Computed values

crystal, space group, method, volume [Å³/atom], observed
Pd5 Pt1 Si3, "Amm2, No. 38", r²SCAN, 14, -
Co1 Ni2 Si6, "Immm, No. 71", PBEsol, 13, -
ordered Hf0.5Zr0.5Se2, "P2_1/m, No. 11", PBE+D3(BJ), 24, -
ε-Cu3Sn, Pmmn, PBEsol, 14, volume 14.05 Å³/atom (diffraction)
Cd2 Mg1 Se6 Zn3, "P31m, No. 157", PET-OMat-S (machine-learned potential), 26, -
As1 Br1 W1, "Pm, No. 6", PBE+D3(BJ), 20, -
wurtzite AlAs, P63mc, PBE, 24, AlAs (F-43m): volume 22.67 Å³/atom (diffraction)
Al2 Ga1 In2 N6 Sc1, "Cm, No. 8", PET-OMat-S+D3(BJ) (machine-learned potential), 13, -
Bi1 Fe1 O6 Pb1 Ti1, "Imm2, No. 44", PBEsol, 13, -
Se1 Te1 Zr1, "R3m, No. 160", PBE+D3(BJ), 27, -
TiO2 (titanium(IV) oxide), "P3_121, No. 152", MACE-MPA-0 (machine-learned potential), 20, "TiO2 (P42/mnm): volume 10.39 Å³/atom (300 K, diffraction)"
α-cristobalite silicon(IV) oxide, -, non-SCC DFTB (tight binding), 14, "volume 14.40 Å³/atom (338 K, diffraction)"